Calculated properties

titanium carbide (Ti2C) (P-3m1, trigonal) | r2SCAN | mean density of states in a window of roughly ±0.2 eV centred on EF 0.709 states/eV per atom | Fermi velocity averaged over the Fermi surface 2.688 10⁵ m/s | isotropic shear modulus μ (Hill approximation) 57.74 GPa | E_VRH 152.8 GPa | c11 361.1 GPa | c12 67.85 GPa
La4TaAs2Te (P2/m) | HSE06 (remark: without LO-TO splitting) | highest optical phonon frequency at Γ 177 cm⁻¹
GeI3 (R-3, rhombohedral), -1.5% isotropic strain within the (10-10) plane | GW (G₀W₀@r²SCAN) | calculated bandgap energy 3.8 eV
platinum sulfide (Pt4S) (P-421c, tetragonal) | MACE-MPA-0 (machine-learned potential) (remark: doubtful: it relaxed to a cell whose proportions differ from the given one's by over 8%) | average volume per atom 15 A^3/atom
ordered Ti1.5Hf1.5V (Immm, orthorhombic), external pressure of 8 GPa | r2SCAN | largest Ti–ligand distance in the first coordination shell 3.472 Å | volume strain εV -5.946 %
Ca2MnSe3 (Cmcm), spins alternating (001) planes | LDA | net magnetization 0.0 μ_B/atom
ZnTe (F-43m) | r²SCAN+D3(BJ) (remark: doubtful: it includes the strain energy of another functional's geometry) | E − E(P63mc, form 1) -2.94 meV atom⁻¹
titanium vanadium selenide (Ti4VSe8) (C2/m, monoclinic) | PET-OMat-S (machine-learned potential) (remark: without LO-TO splitting) | highest optical phonon frequency at Γ 311 cm⁻¹
Ba-Zn compound BaZn2 (Imma, orthorhombic) | r²SCAN+SOC | mean density of states in a window of roughly ±0.4 eV centred on EF 0.636 states/eV per atom
hafnium manganese phosphide (HfMn2P2) (I4/mmm, tetragonal) | PBEsol (remark: without LO-TO splitting) | highest optical phonon frequency at Γ 466 cm⁻¹
sphalerite SeZn | Stillinger-Weber (force field) | average volume per atom 23 A^3/atom [lab value: volume 22.76 Å³/atom (diffraction)]
AlFeSi (I4mm, tetragonal) | LDA | E_form -0.4 eV per atom